Computed values

Within HSE06, Ba5Ta4O15 [P-3m1] (+2% biaxial strain in the (0001) plane) is found to have a calculated VBM–CBM gap of 4.40 eV. Measurements on unstrained Ba5Ta4O15 (P-3m1) find a band gap of 3.98 eV (powder, UV-vis diffuse reflectance). Within HSE06, rutile VO2 [P42/mnm] (remark: without LO-TO splitting) is found to have a top zone-centre optical mode of 817 cm⁻¹. In experiments on VO2 (low-temperature phase, P21/c), the highest zone-centre phonon is 710 cm⁻¹ (infrared-active, E perpendicular to a_m, infrared spectroscopy).